PET-OMat-S (machine-learned potential) gives tetragonal Sb$_2$Te$_3$ (diantimony tritelluride) [#109] (remark: without LO-TO splitting) a highest-frequency Γ mode without LO–TO splitting of 154 cm^-1. Measurements on Sb2Te3 (R-3m) find a highest zone-centre phonon of 166.4 cm⁻¹ (Raman).

PBEsol predicts that Cs2Cu2Cl2IBr [Amm2] (+1.5% uniaxial strain along [001]) (remark: without LO-TO splitting) has a highest-frequency Γ mode without LO–TO splitting of 253 cm^-1.